According to LDA, tungsten aluminium boride MAB phase has a near-Fermi-level density of states (DOS, window half-width ≈ 0.2 eV) of 0.210 states/eV per atom.
At the HSE06 level, Cd2YSbO6 in R3, rhombohedral (in the YCd2AsO6 lattice) shows a calculated smallest direct gap of 4.011 eV.
At the r2SCAN-L level, Pt6TiMg in P4/mmm, tetragonal shows a near-Fermi-level density of states (DOS, window half-width ≈ 0.2 eV) of 0.677 states/eV per atom.
At the vdW-DF level, MoNaCl6 in R-3, rhombohedral shows an average volume per atom of 26 A^3/atom.
According to PET-OMat-S (machine-learned potential), Pd2NbHf3 in P4mm, tetragonal has a G_Hill of 40.24 GPa, a Hill Young's modulus E_H of 110.1 GPa, an elastic stiffness c11 of 192.3 GPa, an elastic stiffness c12 of 102.4 GPa, an elastic stiffness c13 of 128.6 GPa and an elastic stiffness c33 of 149.5 GPa.
At the HSE06 level, CuRh3 in I4/mmm shows a lowest optical-branch frequency at the BZ center (negative for an imaginary mode) of 176.6 cm-1.
According to rVV10, SnZrHfSe6 in P312, trigonal ((0001) biaxial strain, ε_∥ = -1.5%, ε_⊥ = 0) has a lowest optical-branch frequency at the BZ center (negative for an imaginary mode) of 33.44 cm-1.
At the PET-OMat-S (machine-learned potential) level, Ni3Pt in R-3m, rhombohedral (remark: without LO-TO splitting) shows a highest phonon wavenumber at q = 0 (without LO–TO splitting) of 280 cm-1.
At the mBEEF level, NbTaMg4N6 in C2, monoclinic shows a formation energy from the elements of -1.2 eV atom⁻¹.
At the HSE06 level, Zr5HfAs8 in I-4, tetragonal shows an average volume per atom of 19 A^3/atom.
According to rVV10, zirconium(IV) selenide (ZrSe2) in R-3m, rhombohedral has a lowest optical-branch frequency at the BZ center (negative for an imaginary mode) of 16.30 cm-1.
At the HSE06+BSE level, magnesium dicarbide (MgC2) in P4_2/mnm, tetragonal shows an index of refraction at 589 nm (excitons included) of 2.105.
At the HISS level, Si2CN4 in Aea2, orthorhombic (uniaxial strain ε = +1.2% along [100]) shows a lowest optical-branch frequency at the BZ center (negative for an imaginary mode) of 110.9 cm-1.
At the HSE06 level, CuAg3Si2Se6 in P1 (at 1.5 GPa) shows a cell parameter a of 6.554 Å, a lattice parameter b of 6.968 Å, a c lattice constant of 6.990 Å, a mass per unit volume of 5.441 g/cm³, an average nearest-neighbor distance of 2.352 Å and a minimum distance from Se to its nearest neighbors of 2.213 Å.
At the PET-MAD-S 1.6 (machine-learned potential) level, Ruddlesden-Popper Ba2ZrO4 in I4/mmm (+2% uniaxial strain along [100]) shows an average volume per atom of 17 A^3/atom. Experimentally, unstrained Ba2ZrO4 (I4/mmm) has a volume of 17.16 Å³/atom (diffraction).
At the EAM (force field) level, NiAu in P4/nmm (at 4 GPa) shows an average volume per atom of 14 A^3/atom.